| Formula | Symmetry | Case | lab value | Method | Calculated lowest direct bandgap [eV] |
|---|---|---|---|---|---|
| Al₁₄Ca₁₂O₃₃ | #82 | on the r2SCAN structure | Al14Ca12O33 (C12A7, I-43d): band gap 7.0 eV | r²SCAN0 | 4.03 |
| Ti₂SrBaO₆ | #225 | - | Ti2SrBaO6 (alloy, Pm-3m): smallest direct gap 3.96 eV (film, optical transmittance) | r²SCAN+D4 | 2.23 |
| Sn₂Ga₂S₅ | #33 | on the r2SCAN structure | - | r²SCANh | 2.51 |
| defect chalcopyrite HgGa2S4 | I-4 | - | smallest direct gap 2.84 eV | r²SCANh | 2.68 |